YbAs (Fm-3m)
functional: DFT (r2SCAN)
spin magnetic moment μ_S on the ytterbium atom: 0.47 Bohr magnetons
lab value: ordered moment 0.85 μB (rock salt, for Yb, earlier experiment)